Computed values

crystal, symmetry, functional, volume [Å³/atom], lab value
Pt2RuSc3Sn3, "P-62m, hexagonal", DFT-r2SCAN, 19.0, -
mercury indium selenide (HgIn2Se4), "I-42m, tetragonal", DFT-r2SCAN, 29.1, HgIn2Se4 (I-4): volume = 28.00 Å³/atom (diffraction)
CsO4VZn, "Pna21, orthorhombic", DFT-r2SCAN, 18.3, -
BaMo4P3, "P4/mmm, tetragonal", DFT-PBE, 19.1, -